rhombohedral Cd$_{2}$HgS$_{5}$Zn$_{2}$ (space group R3m), neutral S-site vacancy (next to 3 Cd and 1 Zn), relative to the pure elements, supercell of 30 atoms by GGA-PBEsol → defect formation enthalpy ΔH$_{f}$ 2.54 eV
PtBi2 (space group I4/mmm), (100) surface, 5.1 Å film by GGA-PBEsol → DOS near E$_{F}$ (about ±0.2 eV) 0.524 states/eV per atom
hexagonal ordered Si$_{0.5}$Sn$_{0.5}$ (space group P6$_{3}$/mmc), (11$\bar{2}$0) surface, 7.6-Å-thick slab by GGA-PBE → DOS near E$_{F}$ (about ±0.2 eV) 0.527 states/eV per atom
Li2CdGeO4 (space group Pmn21) by GGA-PBEsol → volume 11.6 A^3/atom; vs experiment: volume = 11.65 Å³/atom (diffraction)
Ni8TiGeSi6 (space group R3) by r²SCAN → volume 11.7 A^3/atom
rhombohedral germanium selenide, 2D form, 3L by GGA-PBEsol (remark: doubtful) → workfunction 5.08 eV; vs experiment: GeSe (Pnma): work function = 5.27 eV (photoemission)
tetragonal CoFeNi (space group I4mm), (110) surface, 8.7-Å-thick slab by MEAM (force field) → specific surface energy 2.10 J/m2
orthorhombic ordered Zr$_{0.5}$Ti$_{0.5}$Ge (space group Amm2), (010) surface, 3.9-Å-thick slab by GGA-PBE → specific surface energy 1.60 J/m2
monoclinic HfSe$_{4}$Te$_{2}$TiZr (space group Cm) by r²SCAN+D3(BJ) → enthalpy of formation -1.29 eV per atom
M'-yttrium tantalate (space group P2/c), (010) surface, 16.3-Å-thick slab by GGA-PBEsol → electron affinity χ 3.52 eV
Ge4SSeTe2 (space group Pm), sheet, 2 layers by HSE06@PBE → calculated direct gap E$_{g}$,dir 0.598 eV
trigonal Al$_{5}$GaSb$_{6}$ (space group P3m1), neutral antisite Al on the Sb sublattice (site 1 of 6), relative to the pure elements, supercell of 48 atoms by LDA (remark: doubtful) → defect formation enthalpy ΔH$_{f}$ 2.24 eV
monoclinic AgInSn (space group Cm) by GGA-PBEsol (remark: doubtful) → Fermi velocity averaged over the Fermi surface 10.33 10⁵ m/s
Ni2Ge (space group Pnma) by PET-OMat-S (machine-learned potential) → volume 11.9 A^3/atom
trigonal AsGa$_{3}$P$_{2}$ (space group P3m1), neutral Ga-site vacancy (next to 1 As and 3 P), 24-atom supercell by GGA-PBEsol → mean outward NN displacement Δr around the defect -0.225 angstrom, maximum host-atom displacement 0.407 angstrom
rhombohedral CGeSi$_{2}$ (space group R3m) by GGA-PBE → a-axis length 3.433 angstrom, c 17.99 angstrom, density 3.822 g/cc, average nearest-neighbor distance 2.043 angstrom, minimum distance between any two atoms 1.914 angstrom
tetragonal CoRuTaTi (space group P4mm), (110) surface, 8.6-Å-thick slab by GGA-PBEsol → magnetic moment 0.14 Bohr magnetons per atom
cubic CN$_{3}$Zr$_{4}$ (space group Pm$\bar{3}$m), substitutional Pb impurity at the Zr site (next to 2 C and 4 N), 12.5% Pb-doped by optB88-vdW → DOS near E$_{F}$ (about ±0.4 eV) 0.311 states/eV per atom
scheelite zirconium germanate, (001) surface, 5.3-Å-thick slab by MACE-MPA-0 (machine-learned potential) → specific surface energy 0.87 J/m2
FePtSi2 (space group P21) by GGA-PBEsol → a-axis length 4.570 angstrom, b 4.634 angstrom, c 4.655 angstrom, density 10.35 g/cc, average nearest-neighbor distance 2.400 angstrom, β (conventional cell) 91.78 degrees
trigonal MoNbSSe$_{3}$ (space group P3m1), substitutional As impurity at the Se site (site 1 of 3), 1 out of 12 by revTPSS (remark: doubtful) → DOS near E$_{F}$ (about ±0.4 eV) 0.535 states/eV per atom
rhombohedral ordered PbSe$_{0.5}$Te$_{0.5}$ (space group R$\bar{3}$m), (11$\bar{2}$0) surface, 8.8-Å-thick slab by HSE03 → electron affinity χ 3.68 eV
monoclinic ordered Sn$_{0.5}$Ge$_{0.5}$Se$_{2}$ (space group P2/m), substitutional P impurity at the Se site (next to 2 Ge and 1 Sn), 1 out of 16 by LDA (remark: doubtful: it relaxed to a cell whose proportions differ from the given one's by over 8%) → DOS near E$_{F}$ (about ±0.4 eV) 0.364 states/eV per atom
tetragonal O$_{4}$PV (space group I$\bar{4}$) by GGA-PBE → elastic tensor component C$_{44}$ 6.19 GPa, maximum spin magnetic moment on a single atom 1.446 μ_B; vs experiment: O4PV (Cmcm): ordered moment = 0.8 μB (for V, at 2 K, by neutron diffraction, on a powder)